DFT results

PBEsol predicts that Li2S4SnSr (I-42m) (+2.4% strain applied along the [100] axis) has a volume per atom of 21.8 Å³ per atom. Measurements on unstrained Li2S4SnSr (I-42m) find a volume of 21.94 Å³/atom (296 K, diffraction).